First-principles data

Compound, Space group, Case, observed, Functional, Result
wurtzite ZnS, P63mc, "+2.4% uniaxial strain along [11-20], other dimensions held", "unstrained ZnS (2H, P63mc): band gap = 3.91 eV (2 K, gap at Gamma)", HSE06, computed smallest valence-to-conduction band gap at the same k-point 3.166 eV
ordered Cs₁.₅Li₁.₅As, R3̄m, -, -, DD-r²SCANH, computed smallest valence-to-conduction band gap at the same k-point 2.703 eV
Al₂Se₅, I4/m, -2% axial strain in the [100] direction, -, HSE06, computed smallest valence-to-conduction band gap at the same k-point 2.499 eV
InSc₅N₆, Pmmm, -, -, HSE06, computed smallest valence-to-conduction band gap at the same k-point 1.487 eV
cesium niobate, P4mm, -, -, PBEsol, computed smallest valence-to-conduction band gap at the same k-point 2.609 eV
hexagonal lithium peroxide, -, +0.8% biaxial strain parallel to (101̄0), "unstrained LiO (P63/mmc): optical gap = 3.0 eV (powder, 295 K, UV/Vis diffuse reflectance)", DD-PBE0, computed smallest valence-to-conduction band gap at the same k-point 5.795 eV
GaInAg₂S₄, I4̄, -, -, r2SCAN, computed smallest valence-to-conduction band gap at the same k-point 1.167 eV
RuBa₂H₆, Fm3̄m, -, -, TPSSh, computed smallest valence-to-conduction band gap at the same k-point 3.116 eV
Ga₅ScN₆, P3m1, lattice fixed to that of ScAl₅N₆, -, HSE06, computed smallest valence-to-conduction band gap at the same k-point 3.852 eV
ZnHg₂SnTe₄, P3m1, -, -, HSE06, computed smallest valence-to-conduction band gap at the same k-point 0.623 eV; directionally averaged hole effective mass (harmonic mean) 0.255 m0
Rb2NaAuO, P4/mmm, on the lattice of K2NaAuO, -, HSE06, computed smallest valence-to-conduction band gap at the same k-point 1.547 eV
TiZn₆O₈, Fm3̄m, -, -, MN12-L, computed smallest valence-to-conduction band gap at the same k-point 1.765 eV